Simulation summary

PBEsol gives tetragonal AgCoHf₄ in P4/mmm, #123 a calculated band gap of 0.00 eV. TPSS gives Ag3AsO4 in P-43n a calculated band gap of 0.00 eV. As measured, it has a band gap of 1.55 eV (powder, diffuse reflectance). N12-SX gives hexagonal As₂Ba₂Mg₂O in P6₃/mmc, #194 (at the lattice parameters of Ba₂Mg₂Sb₂O) a calculated band gap of 1.48 eV. LDA predicts that orthorhombic CHf₃N₃W in Amm2, #38 has a calculated band gap of 0.00 eV. PBEsol gives monoclinic CaCd₂Cs₂S₄ in C2/m, #12 (uniaxial [100] strain of -1.2%) a calculated band gap of 1.95 eV. HISS predicts that tetragonal Au₄Bi₂GeS in I4̄2m, #121 (at the lattice parameters of In₄GeBi₂S) has a calculated band gap of 0.00 eV. MVS gives K2PbSe2O8 in R-3m (-2.4% biaxial strain in the (11-20) plane, other dimensions held) a calculated band gap of 4.47 eV. PBEsol gives monoclinic Ga₄In₂PSb₅ in Cm, #8 a calculated band gap of 0.00 eV. HSE12s predicts that tetragonal AlNSr in P4/nmm, #129 has a calculated band gap of 0.00 eV. PBEsol+U predicts that tetragonal CuNa₂S₄Ta in I4̄2m, #121 has a calculated band gap of 1.42 eV. MVS gives monoclinic As₂SSeTe in P2/m, #10 a calculated band gap of 0.79 eV. HSE06 predicts that MgInGa4S8 in F-43m has a calculated band gap of 0.00 eV. PBEsol predicts that tetragonal O₂TeY₂ in I4/mmm, #139 (+1.6% (110) biaxial strain, out-of-plane dimension fixed) has a calculated band gap of 0.97 eV. HSE06 gives Li2TlAsSe4 in I-42m a calculated band gap of 1.55 eV. TM gives rhombohedral As₂CdSn₂ in R3̄m, #166 (shear strain of +3% between the [112̄0] and [11̄00] directions) a calculated band gap of 0.00 eV. SOGGA11 predicts that CaMgTi4O8 in Amm2 has a calculated band gap of 0.00 eV.